First-principles data

* SnSc$_3$N [Pm$\bar{3}$m, #221]: r²SCAN root-mean-square Fermi velocity 4.02 10⁵ m/s
* Ti$_3$InN$_2$ [P6$_3$/mmc, #194]: r²SCAN volume 13 Å³/atom
* BiHgNa$_3$ [P2$_1$/m, #11]: r²SCAN+rVV10 net moment 0.0 μB/atom
* GaCuSeS [I2$_1$2$_1$2$_1$, #24]: AMSET without the carriers' screening of phonons (r²SCAN's bands fitted to HSE06's, with spin-orbit coupling) share of polar phonons in the pure crystal's scattering of holes at 600 K 96 %, ratio of the best axis's peak power factor with holes at 600 K by AMSET to the worst axis's at that doping 1.1, peak power factor with holes at 600 K by AMSET along the best axis 25.9 μW/(cm K²), conductivity with 10¹⁹ holes per cm³ at 600 K by AMSET 27 S/cm, mobility with 10¹⁹ holes per cm³ at 600 K by AMSET 17 cm²/(V s)
* HoBiO3 [R3c]: r²SCAN shear modulus 28 GPa, Young's modulus 71 GPa
* ZrSrNaSbO$_6$ [F$\bar{4}$3m, #216]: r²SCAN+rVV10 shear modulus 104 GPa, Young's modulus 262 GPa
* FeCa$_2$LiN$_2$ [P4$_2$/mnm, #136]: r²SCAN shear modulus 44 GPa, Young's modulus 111 GPa
* GaIn$_3$N$_4$ [Cm, #8]: HSE06 with spin-orbit coupling where it matters, at 300 K density-of-states mass of the electrons in HSE06 0.10 mₑ
* NaSbS$_2$ (sodium antimony disulfide) [C2/m, #12]: r²SCAN electronic permittivity by r2SCAN 17.01
* ZrLu$_2$O$_5$(1 1 0) surface [Cmcm, #63]: r²SCAN ionization energy 5.7 eV
* CaIrO$_3$ (calcium iridate) [Pnma, #62]: r²SCAN largest atomic moment 0.46 μB, magnetisation 0.20 T, size of the spin polarisation at Fermi level 82 %, lead of parallel spins over the best other order 15 meV per magnetic atom; vs experimental value: CaIrO3 (Cmcm): saturation moment per atom 0.008 μB (polycrystal, 5 K, SQUID magnetometry)
* ULu$_2$O$_6$ [Immm, #71]: HSE06 computed least direct gap 3.11 eV, density 10.53 g/cm³, energy above competing phases -9 meV/atom